{"formula": "vacancy-ordered double perovskite Cs2ZrI6", "xc": "PET-OMAD-S (machine-learned potential)", "volume [A^3/atom]": 42.3}
{"formula": "rocksalt TiN", "xc": "GGA-PBE", "volume [A^3/atom]": 9.6, "lab value": "volume 9.51 Å³/atom (diffraction)"}
{"formula": "Ga3P2As", "sg": "No. 156", "case": "under 6 GPa pressure", "xc": "GGA-PBEsol", "volume [A^3/atom]": 19.6}
{"formula": "PtPbSi", "sg": "No. 216", "xc": "r²SCAN", "volume [A^3/atom]": 21.2}